Simulation summary

Q: What does DFT (PBE) give for Cd3Be2S5 [R3m]?
A: The formation energy per atom is -0.7 eV per atom.

Q: What does DFT (r2SCAN) give for B₄HfTi [P6/mmm, #191] (+2.4% uniaxial strain parallel to [0001])?
A: The density of states N(E) averaged over approximately E_F ± 0.2 eV is 0.113 states/eV per atom, the E(ε) − E(0) is 6.561 meV per atom and the stress along the uniaxial loading direction (positive for tension) is 9.669 GPa.

Q: What does DFT (PBEsol) give for AgNbO3 [P4/mbm] (+2% biaxial strain in the (001) plane, other dimensions held)?
A: The ⟨d_NN⟩ is 2.106 angstrom, the shortest O nearest-neighbour distance is 1.975 angstrom and the d_max from O to its first coordination shell is 2.017 angstrom.

Q: What does DFT (r2SCAN) give for InS [Fm3̄m, #225]?
A: The density of states N(E) averaged over approximately E_F ± 0.2 eV is 0.468 states/eV per atom and the mean magnitude of the group velocity on the Fermi surface is 7.939 10⁵ m/s.

Q: What does DFT (PBEsol) give for BiLiO₃ [R3c, #161]?
A: The theoretical lowest direct band-gap energy E_dir is 0.913 eV.
As measured, BiLiO3 (Pccn) has a band gap of 1.63 eV.

Task: estimate the PBE+D3(BJ) result for bct In.
Answer: atomic volume 26 A^3/atom
When it is measured, the volume is 26.14 Å³/atom (diffraction).

Task: estimate the SevenNet-0 (machine-learned potential) result for AsCuO₆Sr₂ [Fm3̄m, #225] (remark: without LO-TO splitting).
Answer: highest phonon wavenumber at q = 0 (without LO–TO splitting) 656 cm-1

Task: estimate the rev-vdW-DF2 result for As₃Cd₂I₃Si₂ [Cm, #8] (at the lattice parameters of Cd₂Si₂As₃Br₃).
Answer: ⟨d_NN⟩ 2.677 angstrom and average first-shell bond length around the I site 2.904 angstrom